Simulation summary

crystal; symmetry; system; functional; remark; result; lab value
NaSrWReO8; #82; -; a hybrid's calculation of manganese's light (HSE06 ΔSCF on r²SCAN+U's structure, scaled to measurement); -; Mn²⁺ photoluminescence (PL) energy 2.48 eV; -
ordered PbZr0.75Ti0.25O3; #6; (100) face; r²SCAN; may be polar; surface energy σ 1.1 J/m^2; -
LuScC; #146; -; r²SCAN; -; "modulus of rigidity 60 GPa; E 145 GPa"; -
ScAs5O14; #4; -; r²SCAN; -; mean atomic volume 14 A^3/atom; -
CaLaGaHfO6; #7; (10-2) face; r²SCAN; -; surface energy σ 1.5 J/m^2; -
HfNi; Pnma; -; r²SCAN; -; magnetic moment per atom 0.0 μB/atom; -
ordered K0.5Na0.5GaTe2; #15; -; r²SCAN+rVV10; -; "modulus of rigidity 9 GPa; E 23 GPa"; -
CaV2O6; R-3; -; r²SCAN; -; E_form -2.7 eV/atom; CaV2O6 (C2/m): formation enthalpy = -2329 kJ/mol (298 K, Kubaschewski's thermochemical tables)
CaMgSnS4; #62; (110) face; r²SCAN+rVV10; -; surface energy σ 0.8 J/m^2; -
MgZr3CN3; #221; neutral V_N; r²SCAN with the RPA's correction; -; RPA-corrected E_vac (most electronegative element) 3.54 eV; -
CoRh2Zn; #123; -; r²SCAN; -; "maximum local moment m_max 2.40 μB; magnetisation μ_0M 0.82 T; magnitude of the spin polarization at the Fermi level 67 %; energy of the lowest non-ferromagnetic order relative to the ferromagnetic state 9 meV per magnetic atom"; -
Ba2BeSiO2N2; #12; -; HSE06; -; theoretical direct band gap 4.14 eV; -
BaCaTe2; R-3m; -; G0W0@r²SCAN; -; theoretical E_g^QP (G₀W₀) 2.93 eV; -
ramsdellite TiO2; -; -; HSE06; -; theoretical direct band gap 4.28 eV; TiO2 (anatase, I41/amd): smallest direct gap = 3.5 eV
Fe3Ni20B6; #225; -; r²SCAN; -; E_form -0.2 eV/atom; -
WCrCo2B2; #31; (111) face; r²SCAN; -; surface energy σ 3.3 J/m^2; -
CrVO4-type InPO4; #63; carriers: electrons; HSE06 with spin-orbit coupling where it matters, at 300 K; -; density of states effective mass for electrons m_de with the HSE06 hybrid functional 0.39 m_0; -
TaSbO4; #33; -; r²SCAN; -; E_form -2.4 eV/atom; -
RhTaO4; #30; -; r²SCAN; -; magnetic moment per atom 0.0 μB/atom; -
Cu2AgZn3; #71; -; r²SCAN; -; E_form -0.1 eV/atom; -
CuV2O6; #15; -; HSE06; -; "theoretical direct band gap 3.61 eV; volumetric mass density 3.74 g/cm^3; ΔE vs. competing phases 13 meV/atom"; -
TiAu3; #139; -; a learned potential, on a structure that the potential relaxed and DFT didn't; -; "volume after relaxation with a machine-learning interatomic potential instead of DFT 16.47 A^3/atom; ΔE_f with both energy and relaxation from an ML potential instead of DFT -0.301 eV/atom; machine-learned force field energy above the hull of competing phases (MLFF-optimised geometry, not optimised by DFT) 55 meV/atom"; -
Al3VO6; #33; (010) face; r²SCAN+U; -; surface energy σ 1.7 J/m^2; -
TlLaO3; Pnma; -; PBEsol; -; bulk modulus B 126 GPa; -
Sr2(SO4)2·H2O; P31; -; r²SCAN; -; theoretical energy gap 6.4 eV; -
Al2VO4; #74; -; r²SCAN; -; E_form -3.0 eV/atom; -
Si16BC14N; #121; -; r²SCAN; -; "modulus of rigidity 195 GPa; E 452 GPa"; -
Sc2Nb2F13; #2; (001) face; r²SCAN; -; surface energy σ 0.5 J/m^2; -
Ba2AgSb; Fm-3m; (111) surface; r²SCAN+rVV10; may be polar; surface energy σ 0.6 J/m^2; -
ErGaS3; #40; -; optB86b-vdW; -; E_form -1.4 eV/atom; -
VO[BO2F(OH)]; P-1; (10-1) surface; r²SCAN+U+rVV10; -; ionization potential (IP) 8.4 eV; -
CsPt4Si4; #97; -; r²SCAN; -; "volumetric mass density 9.89 g/cm^3; E_coh per atom 5.10 eV/atom; DOS at E_F 0.302 per eV per atom"; -